Y6WO12 (R-3) was studied in HSE06, where its lowest zone-center optical phonon frequency (negative if imaginary) equals 112.0 cm^-1. GeHf3C3Sn (Amm2) was studied in PET-OMat-S (machine-learned potential), where its mean atomic volume equals 18.8 Å³/atom. CsRbBi2F8 (C2) was studied in PBE0, where its calculated minimum direct band gap equals 6.844 eV. rock-salt InSe (Fm-3m) (+2.25% biaxial strain in the (001) plane) was studied in vdW-DF3-opt2, where its calculated bandgap equals 0.00 eV. In the lab, unstrained InSe (R3m) shows a band gap of 1.35 eV (at an unstated temperature, from exciton peaks in transmission).